According to HSE06@PBE, a sheet of Al2InGaTeSe3 (Cm) (2 layers) has a calculated min. direct gap of 2.189 eV.
According to PBE+D3(BJ), a neutral missing carbon atom (site 1 of 3) in C3Ge2Si (Cm, monoclinic) (36-site supercell, all Δμ = 0 relative to the elemental phases) (remark: doubtful: it includes the strain energy of another functional's geometry) has a formation enthalpy of 1.79 eV.
According to DFT-PBE, CoNiAs2 (Pmma) has a volume of 14.1 Å³ per atom.
According to DFT (LDA), C3Si2Sn (Imm2, orthorhombic) has a DOS within ~0.2 eV of EF of 0.272 states/eV per atom.
According to DFT (LDA), a two-dimensional (2D) nanosheet of SbScSe2Te (R3m, rhombohedral) (2 monolayers) (remark: doubtful) has an E_vac − EF of 5.76 eV.
According to DFT-r2SCAN, Ba5KRbSr (Amm2, orthorhombic) has a volume of 69.2 Å³ per atom.
At the PET-OMat-S (machine-learned potential) level, vanadium on the tantalum site (site 1 of 3) in C7Ta5Zr2 (P-1, triclinic) (1-in-10 replacement) shows a substitution energy E_sub of 0.84 eV.
At the DFT (LDA) level, Ge4Sn (C2/m, monoclinic) (remark: doubtful: it includes the strain energy of another functional's geometry) shows a heat of formation of 0.05 eV/atom.
At the DFT-PBE level, a neutral missing carbon atom in wurtzite CSi (in the silicon-rich limit, using a cell of 36 atoms) shows a formation enthalpy of 4.20 eV.
According to WC, the (110) face of AlAuGa (F-43m, cubic) (thickness t = 6.4 Å) (remark: doubtful: it includes the strain energy of another functional's geometry) has a surface energy γ of 1.09 J/m2.
According to PBE+D3(BJ), a two-dimensional (2D) nanosheet of Bi2SeTe2 (R-3m, rhombohedral) (3 monolayers) has a mean nearest-neighbor separation of 3.051 Å, a thickness t measured between outermost atomic centres of 27.06 Å and an average interlayer distance d of 9.915 Å.
According to DFT-r2SCAN, a neutral missing aluminum atom (site 3 of 5) in Al5InN6 (Cm, monoclinic) (24 atoms/cell) (remark: doubtful) has a net spin magnetisation per cell of 2.999 μ_B.
At the DFT-PBE level, the (10-11) face of lonsdaleite (C) (P6_3/mmc, hexagonal) (slab thickness 4.8 Å, H-passivated) shows an electron affinity (EA) of 0.89 eV.
According to PBEsol+D3, In3Se2S (Cm) has a directionally averaged hole effective mass (harmonic mean) of 0.122 m_e.
According to DFT-r2SCAN, AgInSn (P3m1) has an a of 3.534 Å, a cell length c of 6.518 Å, a theoretical density of 8.043 g/cc, a mean nearest-neighbor separation of 2.890 Å and a min. internuclear distance of 2.884 Å.
According to DFT-PBE, the (10-10) face of NW (P6_3mc, hexagonal) (thickness t = 10.0 Å) (remark: doubtful: it includes the strain energy of another functional's geometry) has a surface energy γ of 1.02 J/m2.
According to DFT-PBEsol, sinoite (N2OSi2) has an a of 8.931 Å, a unit cell dimension b of 5.521 Å, a cell length c of 4.868 Å, a theoretical density of 2.773 g/cc, a mean nearest-neighbor separation of 1.671 Å and a min. internuclear distance of 1.633 Å. Measurements on it find a = 8.871, b = 5.491, c = 4.85 Å (diffraction, on the paper's own axes) and a density of 2.81 g/cm³ (orthorhombic, theoretical (full) density).
At the DFT-PBE level, a two-dimensional (2D) nanosheet of Pd2S2SeTe shows a mixing enthalpy ΔH_mix with respect to Pd2TeSe3 and Pd2TeS3 in the same 2D structure of -3.724 meV per atom.
According to DFT-r2SCAN, Nb2WMo2 (C2/m) has a DOS within ~0.2 eV of EF of 0.501 states/eV per atom.
At the DFT-PBEsol level, the (10-10) surface of YLiSi (P-62m) (6.0 Å film) shows an ionisation energy of 3.07 eV.
At the SCAN level, the (111) face of Ga3Lu (Pm-3m, cubic) (thickness t = 12.0 Å) shows an E_vac − EF of 4.19 eV.
At the DFT-PBE level, HfPtBi (I4mm) shows a K0 of 84 GPa.
At the DFT (LDA) level, the (11-20) face of C2Na2Pt (P-3m1, trigonal) (thickness t = 4.5 Å) (remark: doubtful: it includes the strain energy of another functional's geometry) shows a surface energy γ of 0.47 J/m2.
According to DFT-r2SCAN, diamond-cubic Ge has a calculated energy gap of 0.52 eV.